Simulation summary

Task: estimate the r2SCAN result for monoclinic silicon (space group No. 12) ((001)-plane biaxial strain: +3%).
Answer: volume 22 Å³/atom
Experiment gives unstrained Si (Fd-3m) a volume of 20.02 Å³/atom (298 K, diffraction).

Q: What does PBEsol give for rhombohedral BiTl3Se3 (space group No. 160)?
A: The volume is 29 Å³/atom.

Q: What does HSE06 give for tetragonal SnV2 (space group No. 139)?
A: The volume is 15 Å³/atom.

Q: What does MACE-MPA-0+D3(BJ) (machine-learned potential) give for monoclinic Mg2SiGeO6 (space group No. 12)?
A: The volume is 9 Å³/atom.